| compound | symmetry | system | method | result | observed |
|---|---|---|---|---|---|
| RbLiS | P4/nmm | - | the Bethe-Salpeter equation (on r2SCAN's bands) | binding energy of the lowest singlet exciton by the Bethe-Salpeter equation 0.390 eV; height of the first bright exciton above the lowest singlet 0.000 meV; total oscillator strength of the first bright exciton 1.73 per nm³ | - |
| monoclinic titanium triselenide | P21/m | temperature: 600 | scattering in proportion to the density of states in r2SCAN with spin-orbit coupling | Seebeck coefficient without doping at 600 K, with scattering in proportion to the density of states 26 μV/K | - |
| W2ReB2C2 | P63mc | - | time-dependent r2SCAN | main peak of electron energy loss by TDDFT 27.9 eV | - |
| tetragonal BaLa2ZnO5 (barium lanthanum zinc oxide) | I4/mcm | - | G0W0@r2SCAN | least direct gap by G0W0 from r2SCAN 5.62 eV; excess of the least direct gap over the band gap by G0W0 from r2SCAN 0.25 eV | - |
| LiVN2 | R-3m | - | HSE06 | calculated band gap 0.27 eV | - |
| hexagonal CaGa2P2 (calcium gallium phosphide) | P63/mmc | - | r2SCAN | density 3.83 g/cm³; energy above competing phases -34 meV/atom; cohesive energy 3.72 eV/atom | density = 3.853 g/cm³ (hexagonal, single crystal, 200 K, X-ray density) |
| CaHg2Pt3O6 | P-3m1 | - | r2SCAN+rVV10 | formation energy -1.06 eV/atom | - |
| PbZn2PI3 | Pm | - | HSE06 | calculated least direct gap 2.67 eV | - |
| tetragonal distrontium zinc disilicate | P-421m | - | r2SCAN, quasi-harmonic to first order | mean linear thermal expansion at 300 K by r2SCAN 8.9 10⁻⁶/K; mean linear thermal expansion from 300 to 1000 K by r2SCAN 10.1 10⁻⁶/K; mean Grüneisen parameter at 300 K by r2SCAN 1.19; thermal pressure coefficient at 300 K by r2SCAN 2.53 MPa/K | - |
| zinc-blende cuprous chloride | - | - | r2SCAN+rVV10 | calculated least direct gap 0.95 eV | band gap = 3.39 eV (γ) |
| GaCsSe2-mC16 | C2/c | - | r2SCAN | electronic permittivity by r2SCAN 4.18 | - |
| ilmenite-type zinc metasilicate | - | - | r2SCAN | volume 9.0 Å³/atom | ZnSiO3 (C2/c): volume = 11.05 Å³/atom (diffraction) |